DFT results

crystal & symmetry & system & method & result & measured \\
\hline
BiFeO3 & #160 & at 16 GPa & revPBE & density of states N(E) averaged over approximately E_F ± 0.2 eV 0.537 states/eV per atom; DOS spin polarization near E_F -68.84 %; maximum local spin moment 2.163 μB & BiFeO3 (perovskite, R3c) at ambient pressure: ordered moment 3.7 μB (for Fe, neutron diffraction) \\
NbMoN2 & #164 & - & DFT-r2SCAN & mass density 8.659 g/cm^3; mean NN distance 2.194 Å; a-axis lattice constant 2.888 Å; cell length c 5.757 Å; avg. NN distance at the Nb site (6 neighbors) 2.220 Å & - \\
ordered CdS0.5Se0.5 & #123 & -0.8% [001] uniaxial strain & MACE-MPA-0 (machine-learned potential) & softest optical mode frequency at q = 0 (negative if unstable) 26.84 cm^-1 & - \\
MnGeO3 ilmenite & - & - & PBE+U & maximum local spin moment 4.629 μB & ordered moment 4.6 μB (for Mn, at 4.2 K, by neutron diffraction, on a powder) \\
InSc2AlN4 & P-4m2 & -2.25% uniaxial strain along [100] & GLLB-SC & calculated direct gap E_g,dir 3.049 eV & - \\
GaAlO3 & #161 & biaxial ε_∥ = -1%, (0001) plane & DFT-r2SCAN & electron effective mass 0.37 mₑ & - \\
YLuO3 & #155 & biaxial ε_∥ = +2%, (11-20) plane & DFT-PBE & total energy per atom referenced to zero strain 7.342 meV atom⁻¹; average in-plane stress (tensile positive) 4.191 GPa & - \\
PdNiGeSi & #99 & - & SevenNet-0 (machine-learned potential) & mean atomic volume 13.9 Å³ per atom & - \\
ordered InGa0.5Al0.5O3 & #187 & biaxial ε_∥ = -0.5%, (0001) plane & DFT-PBEsol & total energy per atom referenced to zero strain 0.639 meV atom⁻¹; average in-plane stress (tensile positive) -1.627 GPa & - \\
GaN & - & +2.4% (11-20) biaxial strain, out-of-plane dimension fixed & DFT-PBE & mean NN distance 1.992 Å; shortest Ga nearest-neighbour distance 1.992 Å; longest center-to-vertex distance in the Ga coordination polyhedron 2.017 Å & - \\
PtPd3Si4 & #6 & biaxial ε_∥ = +2.4%, (010) plane & DFT-PBE & mean atomic volume 15.3 Å³ per atom & - \\
HfZr4AlN6 & #6 & - & MACE-MPA-0 (machine-learned potential) & polycrystalline shear modulus in the Voigt-Reuss-Hill approximation 128.2 GPa; Young's modulus (Voigt–Reuss–Hill average) 326.7 GPa & - \\